DFT-PBE run on MnPdGa in P63/mmc finished: average volume per atom = 14.8 Å^3/atom
DFT-PBE run on mercury(II) tungstate (HgWO4) in C2/c, monoclinic finished: average volume per atom = 14.6 Å^3/atom [expt.: volume = 13.47 Å³/atom (295 K, diffraction)]
DFT-r2SCAN run on Mg2HgTl in P63/mmc, hexagonal finished: E_form = -0.11 eV per atom
DFT-HSE06 run on BaGa2Se4 in I-4, tetragonal finished: calculated direct band gap = 3.05 eV
r2SCAN0 run on LuScF6 in Fm-3m, cubic finished: E_form = -4.43 eV per atom
r2SCAN+rVV10 run on sarcopside-type nickel orthophosphate in P21/c, monoclinic finished: E_form = -1.93 eV per atom
mBJ run on CdPo in F-43m finished: calculated offset of the smallest direct gap above E_g from the modified Becke–Johnson (mBJ) potential = 0.00 eV
DFT-r2SCAN run on Li2Pd2Sn in R-3m, rhombohedral finished: density = 7.35 g/cm3, cohesive energy = 3.48 eV per atom, total density of states (TDOS) at E_F = 0.308 per eV per atom
DFT-r2SCAN run on B5C2 in C2, monoclinic finished: magnetic moment per atom = 0.00 μB/atom
DFT-r2SCAN run on TiGeO4 in Cmmm finished: bulk modulus = 241 GPa
DFT-r2SCAN run on Cs2CdTiTe4 in I-42m, tetragonal finished: E_form = -0.97 eV per atom
DFT-r2SCAN run on Eu3SnN in Pm-3m finished: largest site-resolved magnetic moment = 6.54 μ_B, saturation magnetization = 1.84 T, modulus of the electron spin polarization P(E_F) = 96 %, min(E_non-FM) − E_FM = 10 meV per magnetic atom
DFT-r2SCAN run on TlHgF2 in I4/mmm, tetragonal finished: magnetic moment per atom = 0.00 μB/atom
r2SCAN+U+rVV10 run on potassium ferrite (KFeO2) in I-42d, tetragonal finished: density = 3.41 g/cm3
r2SCAN+U run on PbNi2F6 in P42/mnm, tetragonal finished: average volume per atom = 13.6 Å^3/atom
DFT-r2SCAN run on Ba2SrFe2O6 in I4/mmm, tetragonal finished: average volume per atom = 14.8 Å^3/atom
DFT-PBE run on thallous bromide (TlBr) in P63/mmc, hexagonal finished: E_form = -0.85 eV per atom [expt.: TlBr (Pm-3m): formation enthalpy = -0.8975 eV/atom (298.15 K)]
DFT-PBE run on NdIr2B2 in Fddd, orthorhombic finished: E_form = -0.72 eV per atom
DFT-r2SCAN run on NbNiGa in Cmcm, orthorhombic finished: largest site-resolved magnetic moment = 0.43 μ_B, saturation magnetization = 0.24 T, modulus of the electron spin polarization P(E_F) = 27 %, min(E_non-FM) − E_FM = 7 meV per magnetic atom
r2SCAN+rVV10 run on BaPdSi2O6 in I4/mmm, tetragonal finished: density = 4.67 g/cm3, decomposition energy ΔE_d (compound minus competing phases) = 21 meV per atom, cohesive energy = 6.01 eV per atom
DFT-r2SCAN run on lithium beryllium silicate (Li2BeSiO4) in I-42m, tetragonal finished: average volume per atom = 8.6 Å^3/atom [expt.: Li2BeSiO4 (Pc): volume = 8.88 Å³/atom (diffraction)]
DFT-PBE run on Ca2Pt in Pa-3, cubic finished: density = 5.15 g/cm3, decomposition energy ΔE_d (compound minus competing phases) = 56 meV per atom, cohesive energy = 3.83 eV per atom, total density of states (TDOS) at E_F = 0.41 per eV per atom
HSE06+D3 run on TlSbS2 in C2/c finished: calculated direct band gap = 1.48 eV, density = 6.23 g/cm3, decomposition energy ΔE_d (compound minus competing phases) = 23 meV per atom [expt.: TlSbS2 (P-1): smallest direct gap = 1.69 eV (300 K, reflectivity); TlSbS2 (weissbergite, P-1): density = 5.79 g/cm³]
DFT-HSE06 run on lithium azide (LiN3) in C2/m, monoclinic finished: calculated band gap = 5.04 eV